Calculated properties

## ordered Sc₀.₇₅Al₀.₂₅N in #166
DFT-PBEsol results
C44: 149.5 GPa
ν_H: 0.212
isotropic aggregate V_P: 9.989 km/s
shear sound speed (polycrystalline): 6.037 km/s
Debye temperature from elastic wave velocities: 909.1 K

## niobium phosphide in #187
PET-MAD-S 1.6 (machine-learned potential) results
C44: 165.8 GPa

## TaRuN₂ in #194
PET-OMat-S (machine-learned potential) results
C44: 184.8 GPa

## Ag₃NbS₄ in #215
DFT-PBEsol results
C44: 9.36 GPa
ν_H: 0.289
isotropic aggregate V_P: 3.372 km/s
shear sound speed (polycrystalline): 1.837 km/s
Debye temperature from elastic wave velocities: 205.8 K

## YGaN₂ in #123
DFT-PBE results
C44: 100.8 GPa

## TiNb₂N₃ in #139
MACE-MPA-0 (machine-learned potential) results
C44: 74.95 GPa
ν_H: 0.327
isotropic aggregate V_P: 7.717 km/s
shear sound speed (polycrystalline): 3.917 km/s
Debye temperature from elastic wave velocities: 597.4 K

## CaAl₂ZrO₆ in #123
MACE-MPA-0 (machine-learned potential) results
C44: 133.5 GPa

## TiCoAgAl in #99
EAM (force field) results
remark: doubtful: it relaxed to a cell whose proportions differ from the given one's by over 8%
C44: 48.40 GPa
ν_H: 0.345
isotropic aggregate V_P: 4.974 km/s
shear sound speed (polycrystalline): 2.417 km/s
Debye temperature from elastic wave velocities: 322.6 K

## WTi₃N₄ in #164
PET-MAD-S 1.6 (machine-learned potential) results
C44: 211.4 GPa
ν_H: 0.237
isotropic aggregate V_P: 8.086 km/s
shear sound speed (polycrystalline): 4.747 km/s
Debye temperature from elastic wave velocities: 730.5 K

## WMo3S8 in P-6m2
PET-OMat-S+D3(BJ) (machine-learned potential) results
C44: 12.86 GPa
ν_H: 0.240

## Zn2SSe in P-4m2
Stillinger-Weber (force field) results
C44: 32.54 GPa
ν_H: 0.333
isotropic aggregate V_P: 5.002 km/s
shear sound speed (polycrystalline): 2.502 km/s
Debye temperature from elastic wave velocities: 301.2 K

## TaAl in #123
PET-OMat-S (machine-learned potential) results
C44: 99.17 GPa
ν_H: 0.344
isotropic aggregate V_P: 4.668 km/s
shear sound speed (polycrystalline): 2.277 km/s
Debye temperature from elastic wave velocities: 297.4 K

## Ga₃Al₄As₇ in #160, R3m ordering, 29% unlike pairs
PET-OMAD-S+D3(BJ) (machine-learned potential) results
C44: 32.12 GPa
ν_H: 0.279
H_V (empirical estimate): 5.562 GPa
isotropic aggregate V_P: 5.162 km/s
shear sound speed (polycrystalline): 2.859 km/s
Debye temperature from elastic wave velocities: 337.7 K

## ordered InSe₀.₇₅S₀.₂₅ in #156, P3m1 ordering, 0% unlike pairs
PET-MAD-S 1.6+D3(BJ) (machine-learned potential) results
C44: 10.00 GPa
Γ-point frequency of the computational cell's topmost phonon branch: 282.2 1/cm
relative energy vs. the P3m1 ordering with 17% heteroatomic pairs: -0.236 meV atom⁻¹

## zinc metasilicate in #155
rigid-ion Morse (force field) results
C44: 44.24 GPa

## Al₂Re in #164
DFT-PBEsol results
C44: 37.01 GPa

## HfMoN2 in P-3m1
PET-OMat-S (machine-learned potential) results
C44: 191.3 GPa
ν_H: 0.262
isotropic aggregate V_P: 6.497 km/s
shear sound speed (polycrystalline): 3.690 km/s
Debye temperature from elastic wave velocities: 548.5 K

## Mg₄GeSiO₈ in #82
rigid-ion Morse (force field) results
C44: 60.51 GPa
ν_H: 0.366
isotropic aggregate V_P: 6.986 km/s
shear sound speed (polycrystalline): 3.210 km/s
Debye temperature from elastic wave velocities: 470.3 K

## CdAlS₂F in #123, constrained to the PbAlS₂F lattice
PET-MAD-S 1.6 (machine-learned potential) results
C44: 27.81 GPa

## FeGe2 in P4/mmm
MACE-MPA-0 (machine-learned potential) results
C44: 63.81 GPa
ν_H: 0.300
isotropic aggregate V_P: 5.385 km/s
shear sound speed (polycrystalline): 2.878 km/s
Debye temperature from elastic wave velocities: 392.7 K

## Nb₂MnB₂ in #127
MACE-MPA-0 (machine-learned potential) results
C44: 214.5 GPa
ν_H: 0.256
isotropic aggregate V_P: 8.088 km/s
shear sound speed (polycrystalline): 4.631 km/s
Debye temperature from elastic wave velocities: 681.5 K

## MoPb₂ in #180
DFT-PBE results
C44: 40.35 GPa
ν_H: 0.311
isotropic aggregate V_P: 3.352 km/s
shear sound speed (polycrystalline): 1.755 km/s
Debye temperature from elastic wave velocities: 206.5 K

## Ni₄PdCuSn₂ in #166
MACE-MPA-0 (machine-learned potential) results
C44: 29.22 GPa

## KGaSTe in R3m
PET-MAD-S 1.6+D3(BJ) (machine-learned potential) results
C44: 18.63 GPa

## ordered InP₀.₅Sb₀.₅ in #156
DFT-PBEsol results
C44: 19.25 GPa
ν_H: 0.304
H_V (empirical estimate): 3.480 GPa
isotropic aggregate V_P: 3.955 km/s
shear sound speed (polycrystalline): 2.099 km/s
Debye temperature from elastic wave velocities: 223.9 K

## cubic perovskite yttrium orthoaluminate in #221
r2SCAN+rVV10 results
C44: 167.2 GPa
ν_H: 0.217
isotropic aggregate V_P: 8.913 km/s
shear sound speed (polycrystalline): 5.361 km/s
Debye temperature from elastic wave velocities: 821.7 K
experimental value: YAlO3 (Pnma): longitudinal speed of sound = 8.13 km/s (at room temperature, from the elastic moduli and density); YAlO3 (perovskite structure, Pnma): transverse speed of sound = 4.57 km/s (polycrystal)

## WMoO6 in P6/mmm
PET-OMAD-S (machine-learned potential) results
C44: 54.75 GPa
ν_H: 0.242
isotropic aggregate V_P: 7.751 km/s
shear sound speed (polycrystalline): 4.522 km/s
Debye temperature from elastic wave velocities: 605.6 K

## Ti₃Zn in #221
DFT-PBEsol results
C44: 68.56 GPa
ν_H: 0.291
isotropic aggregate V_P: 5.958 km/s
shear sound speed (polycrystalline): 3.234 km/s
Debye temperature from elastic wave velocities: 430.6 K

## Cs₂LiGaI₆ in #123
MACE-MPA-0 (machine-learned potential) results
C44: 3.13 GPa

## In₃Te₂S in #139
MACE-MPA-0 (machine-learned potential) results
C44: 10.49 GPa
ν_H: 0.325
isotropic aggregate V_P: 3.039 km/s
shear sound speed (polycrystalline): 1.548 km/s
Debye temperature from elastic wave velocities: 168.0 K

## Fe5Co4Pd in P4/m
PET-OMat-S (machine-learned potential) results
C44: 105.3 GPa
ν_H: 0.365
isotropic aggregate V_P: 5.283 km/s
shear sound speed (polycrystalline): 2.433 km/s
Debye temperature from elastic wave velocities: 356.5 K

## In₄P₂AsSb in #111
SevenNet-0 (machine-learned potential) results
C44: 17.70 GPa
ν_H: 0.338
H_V (empirical estimate): 2.428 GPa
isotropic aggregate V_P: 3.611 km/s
shear sound speed (polycrystalline): 1.786 km/s
Debye temperature from elastic wave velocities: 193.0 K